DFT results

crystal  symmetry  system  lab value  functional  remark  result
cristobalite-type GeO₂  P4₁2₁2, no. 92  -  GeO2 (rutile, P42/mnm): band gap = 4.68 eV (10 K, optical absorption)  HSE06@PBE  -  calculated energy band gap 5.3 eV
tetragonal scheelite BiVO4  I41/a  In substituting for Bi, 1 in 4  -  GGA-PBEsol  -  substitution energy 0.0 eV
calcite CaCO3  R-3c  -  -  HSE06@PBE  -  calculated largest eigenvalue gap in the neighborhood of the Fermi level 7.247 eV; calculated HOMO-LUMO gap 7.247 eV
ordered AlP₀.₅As₀.₅(11-20) slab  R3m, no. 160  thickness t = 3.9 Å  -  PBE+D3(BJ)  -  ionisation energy 5.8 eV
InBi  -  thin film exposing the (100) face, thickness ≈ 12 Å  -  GGA-PBEsol  -  work function 4.1 eV
natisite-type Li₂TiGeO₅  -  aluminum on the germanium site, 1/4 substitution  -  GGA-PBEsol  -  lattice parameter a 6.596 Å; lattice parameter c 4.450 Å; average nearest-neighbor distance at the 4-coordinate dopant site 1.764 Å; change in cell volume per atom 0.320 %
Si₂C(010) slab  C222₁, no. 20  thickness t = 11.0 Å  -  GGA-PBEsol  doubtful: the cells may differ in a second way, such as a distortion that only some of them made, so their differences needn't come from the stated change  work function 4.7 eV
Al₃As₂Sb(010) slab  Imm2, no. 44  thickness t = 18.6 Å  -  GGA-PBEsol  -  E_surf 0.8 J/m^2
ordered In₀.₆Ga₀.₄P₀.₈As₀.₂  R3m, no. 160  silicon on the phosphorus site (site 4 of 4), 25% Si-doped  -  PW91  -  calculated HOMO-LUMO gap 0.000 eV
ordered Si₀.₅Ge₀.₅  Pmma, no. 51  -  -  GGA-PBEsol  -  cell volume per atom 21 Å³/atom
wurtzite CdTe(11-20) slab  -  thickness t = 4.6 Å  CdTe (P63mc): band gap = 1.47 eV (film, UV-Vis absorption)  PBEsol+D3  -  calculated lowest direct band-gap energy E_dir 2.563 eV
ordered Ba₀.₅Ca₀.₅Cu₂O₂  I-4m2, no. 119  -  -  r²SCAN  -  cell volume per atom 15 Å³/atom
Ge₂SiH  -  nanosheet, Br substitution at the outermost H sites  -  HSE  -  calculated energy band gap 1.4 eV
CaMg  R-3m, no. 166  -  -  PET-OMat-S (machine-learned potential)  -  cell volume per atom 33 Å³/atom
MoGeSi  I4mm, no. 107  -  -  GGA-PBE  doubtful: it includes the strain energy of another functional's geometry  formation energy per atom -0.2 eV per atom
CoSn₂(101) slab  I4/mcm, no. 140  thickness t = 4.1 Å  -  GGA-PBEsol  -  E_surf 1.0 J/m^2
L12 LaPd₃(111) slab  -  thickness t = 9.6 Å  -  rev-vdW-DF2  doubtful: it includes the strain energy of another functional's geometry  E_surf 1.4 J/m^2
Bi2InSbTe6  -  neutral Te vacancy (next to 2 Bi and 1 In) in a sheet, 20-atom cell, from the pure elements  -  GGA-PBEsol  doubtful: it includes the strain energy of another functional's geometry  E_form 1.2 eV
SnSSe  P3m1, no. 156  -  -  PBE0@PBE  -  calculated lowest direct band-gap energy E_dir 2.256 eV
BiAsSb2S2Te4  Cm  -  -  PBE+D3(BJ)  -  formation energy per atom -0.2 eV per atom
ordered In₀.₅Ga₀.₂₅Al₀.₂₅Sb  R3m, no. 160  neutral antimony vacancy (next to 1 Ga and 3 In), 32-site supercell  -  GGA-PBE  -  average outward relaxation of the first-neighbor shell around the defect -0.140 Å; maximum host-atom displacement 0.451 Å
3C-SiC  F-43m  -  shear modulus = 168 GPa (β, ZnS type), Young's modulus = 410 GPa (3C, polycrystal), Poisson's ratio = 0.192 (β, ZnS type), longitudinal speed of sound = 11.2 km/s (cubic); SiC (P63mc): transverse speed of sound = 7.62 km/s (ceramic, pressureless sintered Regular Hexoloy, residual porosity, density 3.152 g/cm3, ultrasonic)  Tersoff (force field)  -  Hill-averaged shear modulus G_H 181.4 GPa; aggregate Young's modulus Y (VRH) 428.6 GPa; alloy formation energy referenced to the Fd-3m phases of carbon and silicon -338.4 meV atom⁻¹; VRH Poisson's ratio 0.181; longitudinal wave velocity of the polycrystalline aggregate 12.04 km s⁻¹; polycrystalline shear wave velocity 7.511 km s⁻¹
Ti₄CN₃  P-3m1, no. 164  neutral carbon vacancy, relative to the pure elements, supercell of 32 atoms  -  GGA-PBEsol  -  E_form 1.9 eV
Sn2Si4CGe5  P1  neutral Ge interstitial, 24-atom cell, from the pure elements  -  LDA  doubtful: it includes the strain energy of another functional's geometry  E_form 2.3 eV
LiBeAs(001) slab  P4/nmm, no. 129  thickness t = 18.2 Å  -  PBEsol+D3(BJ)  -  ionisation energy 3.1 eV
MoIr₃(111) slab  Pm-3m, no. 221  thickness t = 6.7 Å  -  LDA (VWN)  -  electronic density of states near the Fermi level (within about 0.2 eV) 0.693 states/eV per atom
ordered MgFeClI₂.₅Br₀.₅  -  nanosheet  -  HSE  doubtful: the run may have ended in a false, metastable or unconverged electronic or spin state  conduction band minimum below the vacuum level 3.8 eV
Ba2Sr2MoRuO8  C2  -  -  GGA-PBE  -  lattice parameter a 5.599 Å; lattice parameter b 13.28 Å; lattice parameter c 5.595 Å
AuInTe₂(11-20) slab  P3m1, no. 156  thickness t = 9.1 Å  -  LDA  -  ionisation energy 5.3 eV
MnFe₃(11-20) slab  P-6m2, no. 187  thickness t = 6.1 Å  -  GGA-PBEsol  doubtful  E_surf 4.1 J/m^2
tetragonal PbTiO₃  P4mm, no. 99  neutral antisite lead on the titanium sublattice, 40-atom simulation cell, +2% equibiaxial strain parallel to (001)  -  HSE  -  calculated largest eigenvalue gap in the neighborhood of the Fermi level 2.894 eV; calculated HOMO-LUMO gap 2.894 eV
InAg₃(100) slab  I4/mmm, no. 139  thickness t = 6.3 Å  -  GGA-PBE  -  work function 4.1 eV